Computed values

r²SCAN gives Mg3Zn3SSe5 [Cm, #8] ((1,1) superlattice) a mean electron mass of 0.17 electron masses. Measurements on PdBr2 (C2/c) find a volume of 27.39 Å³/atom (diffraction). rev-vdW-DF2 gives PdBr2 (palladium(II) bromide) [C2/c, #15] a volume of 27.3 Å³ per atom. PET-OMAD-S (machine-learned potential) gives IrPd [Pmmm, #47] ((3,3) superlattice) a shear modulus (Hill average) of 123.7 GPa, a Young's modulus (Hill average) of 320.8 GPa, a Poisson's ratio (Hill average) of 0.297, a longitudinal speed of sound in a polycrystal of 4.959 km/s, a transverse speed of sound in a polycrystal of 2.665 km/s and an elastic Debye temperature of 365.5 K. PBE gives In3Ga3P5As [Cm] (2 + 2 superlattice) (remark: doubtful: it includes the strain energy of another functional's geometry) an energy of formation of -0.28 eV per atom. r²SCAN gives TaNbCTe [Imm2] a volume of 16.4 Å³ per atom. MACE-MPA-0 (machine-learned potential) gives YTaGe2 [Pmc21, #26] an elastic Debye temperature of 328.2 K. PBE+D3 gives a 2D form of BiSbSeTe2 (bilayer, 180° twist, Te on top of Te) (remark: doubtful) an ionization potential of 5.72 eV. PBE predicts that Li4TiS4 [I-42m, #121] has a density of 1.800 g/cm³, a mean distance to the nearest neighbour of 2.367 Å, a lattice constant a of 5.893 Å, a lattice constant c of 10.83 Å and a mean distance from Li to its 4 nearest neighbours of 2.507 Å. PET-OMat-S+D3(BJ) (machine-learned potential) gives WMoSe2S2 [P-6m2, #187] ((4,4) superlattice) a shear modulus (Hill average) of 36.37 GPa, a Young's modulus (Hill average) of 90.22 GPa, an elastic constant C11 of 200.8 GPa, an elastic constant C12 of 47.25 GPa, an elastic constant C13 of 15.00 GPa and an elastic constant C33 of 60.79 GPa. In experiments on CaCl2 (Pnnm), the volume is 28.09 Å³/atom (diffraction). LDA gives hydrophilite (calcium chloride) a volume of 25.8 Å³ per atom. PBE gives a 2D form of Bi2SeTe2 (bilayer, 180° twist, Te on top of Se) a computed band gap of 0.54 eV. PBE predicts that CoPd [R-3m, #166] ((2,2) superlattice) has a volume of 13.3 Å³ per atom.